Relaxed structures from a DFT study of interstitial Pd in TiO2 (I41/amd)

They can include metastable forms and reference structures, such as a clean host or a free molecule. Learned potentials proposed many of the starting structures, and made any amorphous part.

A periodic cell (O48PdTi24), relaxed in r2SCAN:
73
Lattice="0 0 9.58 -7.5551 7.5551 0 -9.4438 -1.8888 4.79" pbc="T T T"
Ti -3.768 2.85 1.194
Ti -7.497 6.67 1.19
O -5.645 2.768 1.62
O -9.443 6.867 1.614
O -7.551 2.869 3.178
O -3.77 2.855 3.184
O -11.339 6.567 3.175
O -7.547 6.555 3.171
Ti -5.669 -0.943 3.594
Ti -9.444 2.837 3.581
Ti -5.658 2.834 3.596
Ti -9.436 6.618 3.578
O -9.454 0.948 3.996
O -5.663 0.947 3.994
O -1.87 0.944 3.996
O -13.235 4.727 4
O -9.434 4.725 4.035
O -5.651 4.722 4
O -9.376 -0.92 5.561
O -5.659 -0.934 5.574
O -13.262 2.838 5.588
O -9.456 2.83 5.579
O -5.687 2.83 5.577
O -9.452 6.621 5.581
Ti -5.672 0.947 5.983
Ti -1.906 0.931 5.986
Ti -9.437 0.969 5.983
Ti -13.212 4.735 5.983
Ti -9.456 4.731 5.982
Ti -5.695 4.712 5.988
O -11.332 0.922 6.381
O -3.788 0.941 6.393
O -7.552 0.963 6.39
O -11.342 4.736 6.386
O -7.553 4.734 6.387
O -15.088 4.824 6.406
O -9.447 4.71 7.929
O -9.443 0.929 7.97
O -5.669 0.94 7.972
O -1.894 0.956 7.967
O -13.222 4.697 7.965
O -5.671 4.734 7.968
Ti -11.326 0.931 8.37
Ti -7.553 0.941 8.372
Ti -3.777 0.948 8.373
Ti -15.098 4.718 8.386
Ti -11.337 4.713 8.388
Ti -7.556 4.731 8.387
O -7.575 -0.953 8.783
O -11.281 2.826 8.796
O -7.586 2.83 8.791
O -3.757 2.845 8.787
O -11.296 6.615 8.79
O -7.612 6.62 8.789
O -11.427 0.92 10.349
O -7.487 0.924 10.348
O -3.84 0.963 10.35
O -15.086 4.721 10.376
O -11.594 4.722 10.355
O -7.285 4.728 10.358
Ti -7.573 -0.957 10.77
Ti -11.396 2.772 10.779
Ti -7.499 2.775 10.774
Pd -9.427 4.688 10.775
Ti -11.391 6.664 10.772
O -9.447 -0.901 11.17
O -5.686 -0.875 11.198
O -9.447 2.556 11.189
O -13.246 2.758 11.197
O -7.566 -0.971 12.76
O -11.343 2.888 12.757
Ti -9.446 -0.925 13.163
Ti -13.235 2.837 13.175

A periodic cell (O48PdTi24, charge +3, atomic moments summing to 0.9 μB), relaxed in r2SCAN with forces of up to 0.20 eV/Å left:
73
Lattice="0 0 9.58 -7.5551 7.5551 0 -9.4438 -1.8888 4.79" pbc="T T T"
Ti -3.715 2.871 1.2
Ti -7.401 6.722 1.204
O -9.452 6.603 1.459
O -5.608 2.782 1.607
O -7.575 2.801 3.143
O -11.317 6.635 3.142
O -7.586 6.629 3.141
O -3.767 2.864 3.199
Ti -5.695 -0.935 3.616
Ti -5.645 2.825 3.612
Ti -9.435 2.807 3.656
Ti -9.462 6.642 3.662
O -9.456 0.935 3.995
O -5.66 0.946 4.001
O -1.878 0.956 3.995
O -13.174 4.726 3.993
O -9.435 4.723 3.999
O -5.706 4.72 3.99
O -9.442 -0.917 5.594
O -5.661 -0.938 5.578
O -13.229 2.843 5.576
O -9.438 2.836 5.568
O -5.696 2.829 5.577
O -9.47 6.611 5.571
Ti -5.666 0.945 5.993
Ti -1.913 0.936 6.008
Ti -9.418 0.953 6.01
Ti -13.187 4.74 5.958
Ti -9.443 4.72 5.988
Ti -5.702 4.701 5.954
O -7.551 0.95 6.397
O -11.313 0.965 6.403
O -3.783 0.967 6.396
O -11.332 4.733 6.391
O -7.559 4.743 6.392
O -15.063 4.766 6.389
O -5.666 0.935 7.98
O -1.897 0.897 7.976
O -9.437 0.978 7.977
O -13.238 4.706 7.977
O -9.446 4.707 7.957
O -5.655 4.734 7.976
Ti -11.387 4.731 8.327
Ti -7.507 4.72 8.331
Ti -7.55 0.94 8.37
Ti -11.323 0.956 8.374
Ti -3.783 0.953 8.369
Ti -15.117 4.724 8.401
O -7.58 -0.948 8.789
O -7.513 2.849 8.813
O -3.747 2.839 8.789
O -11.343 2.856 8.82
O -11.365 6.595 8.815
O -7.551 6.591 8.823
O -11.336 0.918 10.38
O -7.58 0.914 10.372
O -3.754 0.977 10.372
O -15.111 4.712 10.364
O -11.433 4.727 10.473
O -7.462 4.719 10.473
Pd -9.444 4.719 10.594
Ti -7.619 -0.984 10.774
Ti -11.491 2.722 10.778
Ti -7.388 2.705 10.778
Ti -11.506 6.743 10.781
O -9.439 2.84 11.033
O -9.464 -0.947 11.194
O -5.728 -0.882 11.187
O -13.272 2.791 11.178
O -11.307 2.821 12.718
O -7.569 -0.984 12.778
Ti -9.455 -0.952 13.166
Ti -13.22 2.831 13.193

A periodic cell (O48PdTi24, charge +3, atomic moments summing to 0.9 μB), relaxed in r2SCAN:
73
Lattice="0 0 9.58 -7.5551 7.5551 0 -9.4438 -1.8888 4.79" pbc="T T T"
Ti -3.787 2.851 1.192
Ti -7.402 6.73 1.282
O -5.683 2.959 1.585
O -9.471 6.759 1.62
O -7.552 2.833 3.176
O -3.787 2.78 3.157
O -11.378 6.643 3.209
O -7.556 6.627 3.192
Ti -5.763 -0.92 3.639
Ti -9.414 2.818 3.576
Ti -5.66 2.83 3.574
Ti -9.483 6.631 3.642
O -1.882 0.945 3.997
O -9.444 0.954 4.003
O -5.711 0.952 3.99
O -13.194 4.726 3.985
O -9.435 4.734 3.985
O -5.617 4.73 3.982
O -9.382 -0.925 5.583
O -5.725 -0.94 5.574
O -13.18 2.831 5.558
O -9.461 2.845 5.57
O -5.634 2.837 5.569
O -9.464 6.611 5.582
Ti -13.201 4.721 5.906
Ti -9.415 4.715 5.925
Ti -5.58 4.71 5.918
Ti -9.449 0.985 6
Ti -5.684 0.958 5.985
Ti -1.928 0.972 5.991
O -11.337 0.913 6.379
O -7.555 1.008 6.407
O -3.792 0.956 6.387
O -15.076 4.649 6.381
O -11.342 4.717 6.371
O -7.52 4.703 6.353
O -9.427 4.584 7.946
O -5.66 0.831 7.975
O -1.907 0.94 7.977
O -9.449 0.99 7.979
O -5.591 4.738 7.951
O -13.266 4.807 7.966
Ti -7.372 4.637 8.248
Ti -11.498 4.613 8.282
Ti -11.337 0.916 8.36
Ti -7.554 0.942 8.371
Ti -3.797 0.978 8.365
Ti -15.139 4.737 8.442
O -7.608 -0.927 8.792
O -11.407 2.826 8.773
O -7.433 2.842 8.788
O -3.767 2.827 8.763
O -11.145 6.557 8.802
O -7.59 6.596 8.767
Pd -9.449 5.673 9.573
O -7.754 4.787 10.339
O -11.342 0.947 10.356
O -3.908 0.95 10.354
O -7.577 0.964 10.379
O -15.147 4.731 10.363
O -11.309 4.75 10.376
Ti -7.649 -0.926 10.765
Ti -11.31 2.814 10.771
Ti -7.548 2.812 10.779
Ti -11.524 6.71 10.894
O -9.48 -0.915 11.186
O -5.751 -0.946 11.186
O -9.438 2.849 11.169
O -13.187 2.887 11.161
O -11.306 2.816 12.748
O -7.602 -0.987 12.768
Ti -9.478 -0.913 13.165
Ti -13.137 2.828 13.164
